Calculated properties

LaMg₄Si₂ (P4₂/mnm, No. 136) by r²SCAN -> real relative permittivity (n² − k²) at 633 nm -1.8, absorptive part ε2 of the complex permittivity for 633 nm light 21
Sr₃Ni₂Ga₃ (C2/m, No. 12) by r²SCAN -> interband part of Im ε(ω) at a photon energy of 0.5 eV 66, interband part of Im ε(ω) at a photon energy of 0.75 eV 46, interband part of Im ε(ω) at a photon energy of 1 eV 28, interband part of Im ε(ω) at a photon energy of 1.25 eV 20, interband part of Im ε(ω) at a photon energy of 1.5 eV 14, interband part of Im ε(ω) at a photon energy of 2 eV 11
ordered Mg₀.₂Zn₀.₈Cu (P4/mmm, No. 123) by r²SCAN -> Cu 3d electron count per atom (filled states) 9.8, normalized first moment of the occupied Cu 3d projected density of states about EF -3.37 eV, Zn 3d electron count per atom (filled states) 10, normalized first moment of the occupied Zn 3d projected density of states about EF -7.71 eV
BaSr₂Sb₂ (P3̄m1, No. 164) by r2SCAN+rVV10 -> pressure coefficient of the band gap dE_g/dP -136 meV/GPa, calculated dE_g/d ln V 3.17 eV, calculated volume deformation potential of the minimum direct band gap -1.16 eV, K 23.3 GPa
Y2CoNiGa4 (Amm2) by r²SCAN -> 11 component of the elastic stiffness tensor in Voigt notation 163 GPa, 12 component of the elastic stiffness tensor in Voigt notation 106 GPa, 13 component of the elastic stiffness tensor in Voigt notation 49.6 GPa, 22 component of the elastic stiffness tensor in Voigt notation 167 GPa, 23 component of the elastic stiffness tensor in Voigt notation 64.9 GPa, 33 component of the elastic stiffness tensor in Voigt notation 130 GPa
Ba₆Bi₃P (P2₁/c, No. 14) by r2SCAN+rVV10 -> hole mass along the b-axis 2.6 m_e, hole mass parallel to the c-axis 2.7 m_e, effective mass of holes normal to the (100) plane 3.4 m_e
AgTaS₃ (P2₁/m, No. 11) by r2SCAN+rVV10 -> average volume per atom 19.3 Å³/atom; vs observed: AgTaS3 (Cmc21): volume = 18.39 Å³/atom (diffraction)
Ag₂CoV₂S₆ (C2/m, No. 12) by HSE06 -> calculated E_gap 1.28 eV
AgPb2IrO6 (R3) by r²SCAN -> net spin moment 0.00 μ_B/atom
LaNiP (I4₁md, No. 109) by HSE06 -> calculated E_gap 0.00 eV
La₄Y₃ (Immm, No. 71) by r²SCAN -> calculated E_gap 0.00 eV
lithium terbium tetraphosphate (LiTbP₄O₁₂) (C2/c, No. 15) by r2SCAN shifted to the HSE06 gap (remark: 4f levels left out) -> absorption threshold for vertical transitions at α = 1 μm⁻¹ 8.61 eV, calculated absorption onset energy minus bandgap 0.49 eV, absorption threshold for vertical transitions at α = 10 μm⁻¹ 8.94 eV, direct contribution to the absorption coefficient at 589 nm 0.00 per μm, limiting efficiency of a 0.5-micrometre-thick solar cell based on the direct absorption spectrum 0.0 %
C₁₂H₁₂Br₄CuN₂ (P1̄, No. 2) by r2SCAN+rVV10 -> electron effective mass at 3° from the a axis 15 m_e, electron effective mass at 7° from c* 34 m_e
ScTiP (P4/nmm, No. 129) by r²SCAN -> TC 55 K, magnetic transition temperature from mean-field theory (MFT) 73 K, Curie–Weiss temperature 66 K, energy width of the spin-wave spectrum 253 meV
CaGaAlSe₄ (P4/nbm, No. 125) by r2SCAN+rVV10 -> average volume per atom 24.8 Å³/atom
AgPdPtF₆ (P4₂nm, No. 102) by r²SCAN -> average volume per atom 14.9 Å³/atom
cuprous iodide (CuI) (P3̄m1, No. 164) by r2SCAN+rVV10 -> 11 component of the elastic stiffness tensor in Voigt notation 61.5 GPa, 12 component of the elastic stiffness tensor in Voigt notation 26.6 GPa, 13 component of the elastic stiffness tensor in Voigt notation 8.3 GPa, 33 component of the elastic stiffness tensor in Voigt notation 34.2 GPa, 44 component of the elastic stiffness tensor in Voigt notation 6.4 GPa, 14 component of the elastic stiffness tensor in Voigt notation 0.1 GPa
Na₂BiInTe₄ (P2/m, No. 10) by r2SCAN+rVV10 -> electron density-of-states effective mass 0.30 m_e, electron effective density of states (Nc) at 300 K 4.2e+18 cm⁻³, energy difference between the first and second conduction bands 1.97 eV, hole effective mass 0.64 m_e, hole DOS mass mdh 1.6 m_e, NV (300 K) 4.8e+19 cm⁻³
SmAm₄Se₅ (R3̄m, No. 166) by r2SCAN+rVV10 -> average volume per atom 26.5 Å³/atom
Pt₉SnSb₂ (P2/m, No. 10), Mössbauer hyperfine parameters of 119Sn by r²SCAN -> Sn Mössbauer isomer shift with respect to CaSnO₃ or SnO₂ 1.34 mm/s, electric quadrupole splitting at the tin nucleus 0.09 mm/s, EFG tensor eigenvalue Vzz for Sn -1.07 ×10²¹ V/m², quadrupole asymmetry parameter for tin 0.44
ScMgZn (P6₃/mmc, No. 194) by r²SCAN -> wavelength of the reflectance dip 560 nm, R_min at the reflectivity dip 47 %
Rb₂AgPbCl₆ (P2₁/c, No. 14) by r2SCAN+rVV10 -> mean Bader atomic volume of rubidium 29.1 Å3, mean Bader atomic volume of silver 16.9 Å3, mean Bader atomic volume of lead 20.7 Å3, mean Bader atomic volume of chlorine 32.2 Å3
Ca₂Ni₄ZnSn₃ (P4̄m2, No. 115) by r²SCAN -> ΔHf -0.36 eV/atom
UNb₃O₁₀ (Fddd, No. 70) by r2SCAN+U -> U 6d electron count per atom (filled states) 1.5, normalized first moment of the occupied U 6d projected density of states about the VBM -4.16 eV, U 5f electron count per atom (filled states) 2.7, normalized first moment of the occupied U 5f projected density of states about the VBM -1.74 eV, Nb 4d electron count per atom (filled states) 2.4, normalized first moment of the occupied Nb 4d projected density of states about the VBM -5.17 eV
Ba₂Au₂Al₆Ge₃ (I4mm, No. 107) by r²SCAN (remark: metallic, and in good metals electrons carry most of the heat) -> ratio of bulk modulus to shear modulus 2.08, longitudinal wave velocity 4.02 km s⁻¹, speed of sound (transverse waves) 2.18 km s⁻¹, vm 2.43 km s⁻¹, Debye temperature 258 K, minimum phonon thermal conductivity 0.59 W/mK
Nb₁₂MoSn₃ (Pmmm, No. 47) by r²SCAN -> average volume per atom 18.4 Å³/atom
K₂ReO₃ (P6₃/mcm, No. 193) by r²SCAN -> calculated Eg (direct) 2.62 eV, bandgap calculated with spin–orbit coupling (SOC) 2.36 eV
Cs2Cu3IrF12 (R-3m) by r2SCAN+U -> Cs 5p electron count per atom (filled states) 6.0, normalized first moment of the occupied Cs 5p projected density of states about the VBM -7.01 eV, Cu 3d electron count per atom (filled states) 9.1, normalized first moment of the occupied Cu 3d projected density of states about the VBM -3.90 eV, Ir 5d electron count per atom (filled states) 6.4, normalized first moment of the occupied Ir 5d projected density of states about the VBM -3.31 eV
TaW₂MoB₄ (Pmm2, No. 25) by r²SCAN -> ΔHf -0.54 eV/atom
CsLiTl₂Br₈ (R32, No. 155) by r2SCAN+SOC -> spin splitting ΔEVB 11 meV, α (VB spin splitting) 0.11 eV Å, spin splitting ΔCB 0.00 meV
Sc₃IrO (Cmcm, No. 63) by r²SCAN -> mean Bader atomic volume of scandium 11.5 Å3, mean Bader atomic volume of iridium 32.5 Å3, mean Bader atomic volume of oxygen 12.9 Å3
CaPd₂Al₂ (I4/mmm, No. 139) by r²SCAN -> ratio of absorption cross-section to particle volume for a small sphere suspended in water at wavelengths of 400 to 700 nm 39 μm²/μm³, ratio of absorption cross-section to particle volume for a small sphere suspended in water at wavelengths of 700 to 1350 nm 2.9 μm²/μm³